First-principles data

Task: estimate the DFT (PBEsol) result for Ni₂YSi₂ (I4/mmm) ([001] axis strained uniaxially by -1%).
Answer: volume 14.5 Å3/atom
In the lab, unstrained Ni2YSi2 (I4/mmm) shows a volume of 14.97 Å³/atom (diffraction).